First-principles data

Experiment gives unstrained CoSi2 (Fm-3m) a volume of 12.87 Å³/atom (diffraction). PET-OMat-S (machine-learned potential) predicts that fluorite-type cobalt disilicide (+2% [111] uniaxial strain) has a volume of 12.9 Å³ per atom.
PBE+D3(BJ) predicts that ordered GaTe₀.₅Se₀.₅ (space group P3m1) (+0.8% biaxial strain parallel to (0001)) has a volume of 27.4 Å³ per atom.
DFT (LDA) gives Al₂WTi (space group Cmmm) a volume of 14.9 Å³ per atom.
DFT-PBEsol gives Fe₃InO₆ (space group R3) (-1.5% biaxial strain parallel to (0001)) a volume of 10.4 Å³ per atom.
DFT-PBEsol gives Ni₂Co₂GeSi₃ (space group Pm) a volume of 11.9 Å³ per atom.
When unstrained Nb2O5 (C2/c) is measured, the volume is 11.91 Å³/atom (diffraction). PET-OMat-S+D3(BJ) (machine-learned potential) predicts that B-niobia (+0.8% [010] uniaxial strain) has a volume of 12.4 Å³ per atom.
PET-OMAD-S (machine-learned potential) predicts that W₂TaTiN₄ (space group P3m1) (under 1.5 GPa) has a volume of 11.9 Å³ per atom.
DFT-PBE gives Zr2CrFe3 (space group Amm2) a volume of 14.5 Å³ per atom.
PET-OMAD-S (machine-learned potential) predicts that Ba2YTaO6 (space group Fm-3m) has a volume of 14.9 Å³ per atom.
GFN1-xTB (tight binding) gives InGa3Al2As6 (space group P3m1) a volume of 23.3 Å³ per atom.
rev-vdW-DF2 predicts that GeGa₂Te₄ (space group R3̄m) (+1.6% biaxial strain parallel to (0001)) has a volume of 27.4 Å³ per atom.
Experiment gives SiC (P63mc) a volume of 10.34 Å³/atom (diffraction). DFT-PBEsol predicts that 2H-silicon carbide (space group P6₃mc) has a volume of 10.3 Å³ per atom.
DFT-PBEsol predicts that Cu₇InO₄ (space group C2/m) (-2% biaxial strain parallel to (001)) has a volume of 13.8 Å³ per atom.
DFT (LDA) gives MnCoPdNi (space group Pmm2) (-2% biaxial strain in the (001) plane) (remark: doubtful) a volume of 11.2 Å³ per atom.
DFT-PBE gives Ni₄CeSi (space group Cmmm) (-1.5% biaxial strain parallel to (001)) a volume of 13.7 Å³ per atom.
DFT-PBEsol predicts that Al₃Zr₃C₅ (space group P6₃/mmc) has a volume of 12.0 Å³ per atom.
r²SCAN+rVV10 predicts that TaNb₂TiC₄ (space group P2/m) (+1.2% [010] uniaxial strain) has a volume of 11.0 Å³ per atom.
CHGNet 0.3.0 (machine-learned potential) gives V₂TiTaO₈ (space group Cm) (-1% biaxial strain parallel to (001)) a volume of 12.6 Å³ per atom.
DFT-PBEsol gives Ba2YCu3O8 (space group P4/mmm) (+2% biaxial strain in the (001) plane) a volume of 12.4 Å³ per atom.
DFT-PBEsol predicts that ordered Hf₀.₂₅Ti₀.₇₅Si (space group Pmmn) has a volume of 15.1 Å³ per atom.
DFT (r2SCAN) gives wurtzite BeTe (space group P63mc) a volume of 22.7 Å³ per atom.
DFT-PBEsol predicts that SnGaV₆ (space group Pm3̄) (spin-polarized, FM) has a volume of 13.9 Å³ per atom.
MACE-MPA-0 (machine-learned potential) gives In₂Au₃Pd₃ (space group R3̄m) a volume of 17.9 Å³ per atom.
Experimentally, Au (Fm-3m) has a volume of 16.96 Å³/atom (diffraction). PW91 predicts that Au (gold) has a volume of 18.2 Å³ per atom.
As measured, unstrained InN (P63mc) has a volume of 15.39 Å³/atom (diffraction). PET-MAD-S 1.6 (machine-learned potential) predicts that InN (indium(III) nitride) (space group F4̄3m) (-2.4% biaxial strain parallel to (001)) has a volume of 15.3 Å³ per atom.
In the lab, unstrained NbLaBa2O6 (C2/m) shows a volume of 16.10 Å³/atom (diffraction). DFT (r2SCAN) gives NbLaBa₂O₆ (space group C2/m) (-2.4% biaxial strain parallel to (010)) a volume of 15.8 Å³ per atom.
DFT-PBE gives ordered Cd₀.₂Hg₀.₈Se (space group I4̄m2) a volume of 30.6 Å³ per atom.
In experiments on PbSe (Fm-3m), the volume is 28.67 Å³/atom (298 K, diffraction). rev-vdW-DF2 predicts that CsCl-type lead(II) selenide has a volume of 26.5 Å³ per atom.
RPBE gives PbTi₂Ba₃O₉ (space group Cmmm) a volume of 14.6 Å³ per atom.
DFT-PBEsol predicts that Sn₃Ge₄Si₅ (space group P3m1) (-0.5% biaxial strain parallel to (0001)) has a volume of 24.1 Å³ per atom.
In the lab, BiSe (Fm-3m) shows a volume of 26.87 Å³/atom (diffraction). GFN1-xTB (tight binding) predicts that BiSe (bismuth monoselenide) (space group F4̄3m) has a volume of 38.1 Å³ per atom.
Experiment gives Ti2ZrO (Cmmm) a volume of 15.04 Å³/atom (diffraction). PET-OMAD-S (machine-learned potential) gives Ti₂ZrO (space group Cmmm) a volume of 14.6 Å³ per atom.